First-principles data

BiSrBaCl in P4/mmm, No. 123 by PBEsol => V/N 36.6 Å³/atom
SnGe in Imm2, No. 44, +1% (010) biaxial strain by GFN1-xTB (tight binding) => V/N 28.7 Å³/atom
LaLuO<sub>3</sub> (lanthanum lutetium oxide) in P3m1, No. 156, -2.4% (0001) biaxial strain by PBE => V/N 14.4 Å³/atom
Al<sub>2</sub>YSi<sub>2</sub> in P-3m1, No. 164, external pressure of 8 GPa by r²SCAN => V/N 18.5 Å³/atom; vs experiment: Al2YSi2 (P-3m1) at ambient pressure: volume = 20.06 Å³/atom (diffraction)
Hf5NbN6 in P-3m1 by PBE => V/N 11.5 Å³/atom
Hg<sub>2</sub>PbSSe<sub>2</sub> in P-3m1, No. 164 by PET-OMat-S (machine-learned potential) => V/N 25.3 Å³/atom
c-boron nitride by r²SCAN => V/N 5.9 Å³/atom; vs experiment: volume = 5.91 Å³/atom (diffraction)
Al<sub>2</sub>InBP<sub>4</sub> in P3m1, No. 156 by PBEsol => V/N 19.4 Å³/atom
spinel Ti<sub>2</sub>MgO<sub>4</sub> by PBEsol => V/N 10.7 Å³/atom
CsLaCl4 in R-3m, at 1.5 GPa by PBE => V/N 32.5 Å³/atom
MoWO<sub>6</sub> in P4mm, No. 99, +1.2% (001) biaxial strain by PBE => V/N 14.6 Å³/atom
ilmenite CdSnO3 in R-3 by PBE => V/N 13.5 Å³/atom